Calculated properties

Ga3As2Sb in Imm2, Fe substituting for Ga (next to 2 As and 2 Sb), 16.7% Fe by vdW-DF-cx (remark: doubtful: the moment doesn't fit the electron count, so bands are partly filled on this k-mesh) => calculated HOMO-LUMO gap 0.000 eV
Se5S in C2, neutral Se_S, 36-atom host supercell, Se-rich regime by revPBE+D3(BJ) (remark: doubtful: it includes the strain energy of another functional's geometry) => E_f 0.04 eV
LaSbTe in P4/nmm by r²SCAN (remark: doubtful) => DOS near E_F (about ±0.2 eV) 0.125 states/eV per atom
In5AlAs6 in P1, neutral Al-on-As antisite (site 1 of 6), 24-atom cell by GGA-PBE => calculated HOMO-LUMO gap 0.000 eV
β1-NiZn, (1 1 0) face, 3.8 Å thin film by GGA-PBE => workfunction 4.37 eV
TaMnIrAl intermetallic in F-43m, (1 1 0) face, 6.4 Å thin film by LDA (remark: doubtful) => workfunction 4.92 eV
S in P3221, As_S, 1/27 substitution by GGA-PBEsol (remark: doubtful: it includes the strain energy of another functional's geometry) => ΔE_sub 0.72 eV
Fe2Mn intermetallic in P-3m1, (0001) face, 17.9 Å thin film by GGA-PBEsol (remark: not the ground state; doubtful) => surface formation energy 2.73 J/m2
Ga2Al2P3As in Pmm2, neutral V_Al, 32-atom host supercell by GGA-PBE (remark: doubtful: the moment doesn't fit the electron count, so bands are partly filled on this k-mesh) => total spin magnetic moment of the cell 1.889 Bohr magnetons, maximum site-projected spin moment 0.168 Bohr magnetons
scandium zinc aluminum oxide (ScZnAlO4) in R3m, (11-20) face, 8.0 Å thin film by HSE => calculated E_gap 4.77 eV
ScAg intermetallic, (110) thin film, ca. 7 Å thick, outermost scandium exchanged for lutetium by GGA-PBEsol => workfunction 3.64 eV
BaThTe4 in C2/m, I substituting for Te (next to 1 Te), 1 in 24 by r2SCAN+D3(BJ)-ATM (remark: doubtful) => ΔE_sub -0.32 eV
MgGeO3 in C2/m by MACE-MPA-0+D3(BJ) (machine-learned potential) => V/N 11.1 Å³/atom; vs observed: MgGeO3 (C2/c): volume 10.88 Å³/atom (293 K, diffraction)
NbSiC2 in P63mc, neutral V_Si, 32-atom host supercell by GGA-PBE => DOS near E_F (about ±0.4 eV) 0.376 states/eV per atom
Cd3ZnS4 in P-43m, neutral S vacancy, 32-atom cell by r²SCAN => calculated widest DOS gap near the Fermi level E_F 2.237 eV, calculated HOMO-LUMO gap 2.237 eV
rocksalt NiH, (0 0 1) face, 11.0 Å thin film by LDA => workfunction 5.20 eV